Calculated properties

Crystal	Space group	Case	Functional	Remark	Energy of formation [eV/atom]	lab value
Mn2FeCoNi12	I4/mmm	-	PET-OMat-S (machine-learned potential)	-	-0.08	-
beta-tin nitride	P6₃/m	-	DFT (r2SCAN)	-	0.21	-
Cu₂InAlO₄	C2/m	-	DFT-PBEsol	-	-1.60	-
AlCu	C2/m	-	MACE-MPA-0 (machine-learned potential)	-	-0.14	AlCu (η2, C2/m): formation enthalpy = -39.9 kJ/mol
LiAsSe2	Cc	-	PET-OMAD-S (machine-learned potential)	-	-0.56	-
AgInTe₂ (silver indium telluride)	R3̄m	-	optB88-vdW	doubtful: it includes the strain energy of another functional's geometry	-0.15	AgInTe2 (I-42d): formation enthalpy = -115 kJ/mol (at 298 K, by electromotive force measurements)
HfIr₃Co₃As₄	Amm2	-	WC	doubtful: it includes the strain energy of another functional's geometry	-0.27	-
WMoS2Te2	Cm	-	r²SCAN+D3(BJ)	-	-0.55	-
Ni₆BSi₂	P6̄2m	-	DFT-PBEsol	-	-0.55	-
Hf₂NbMo₃N₆	P6̄2m	-	DFT-PBEsol	-	-1.02	-
hexagonal tantalum disilicide	-	-	PET-OMat-S (machine-learned potential)	-	-0.47	formation enthalpy = -28 kcal/mol (C40)
Nb₂Co₂NiPtSi₄	C222	-	DFT-PBEsol	-	-0.61	-
In₃AsP₂	Cc	-	WC	doubtful: it includes the strain energy of another functional's geometry	-0.21	-
GeIn2Te4	R-3m	sheet, 1 layer	rev-vdW-DF2	-	-0.15	-
Zn₂SnSiN₄	Pc	-	MACE-MPA-0 (machine-learned potential)	-	-0.41	-
ordered Si₀.₅Ge₂.₅N₄	Pm	-	DFT (r2SCAN)	-	-0.34	-
Hg3S2Se	Cm	-	DFT-PBEsol	-	-0.20	-
TaMo2SnSe8	P-6m2	-	DFT (LDA)	-	-0.53	-
Si2CGe	P3m1	-	PBE+D3(BJ)	doubtful: it includes the strain energy of another functional's geometry	0.32	-
TaNbC2	P-6m2	-	DFT-PBEsol	-	-0.45	-
In4AlGa3Se4Te4	-	sheet	DFT-PBE	-	-0.41	-
fluorite-type cobalt disilicide	Fm3̄m	-	DFT (LDA)	doubtful: it includes the strain energy of another functional's geometry	-0.51	formation enthalpy = -24.6 kcal/mol (298 K)
TiNbGe₂Si₂	C2	-	MACE-MPA-0 (machine-learned potential)	-	-0.47	-
Ta3NbN4	C2	-	BLYP	doubtful: it includes the strain energy of another functional's geometry	-1.01	-
GeSc2Se2S2	Imm2	-	PET-OMAD-S (machine-learned potential)	-	-1.31	-
B₄N₂AsP	R3m	-	DFT-PBE	-	-0.04	-
KNaSbNbO₆	F4̄3m	-	DFT-PBE	-	-2.04	-
ordered Ga₀.₂Al₀.₈P	R3m	-	PET-OMAD-S (machine-learned potential)	-	-0.53	-
Na2LiSn	P63/mmc	-	DFT-PBE	-	-0.17	-
ZrCo6Si6	P6/mmm	-	r²SCAN+rVV10	doubtful: it includes the strain energy of another functional's geometry	-0.50	-
ScTaRu₂Si₂	Pmn2₁	-	DFT (r2SCAN)	-	-0.81	-
SrPdPt4	P-6m2	-	r²SCAN+rVV10	doubtful: it includes the strain energy of another functional's geometry	-0.57	-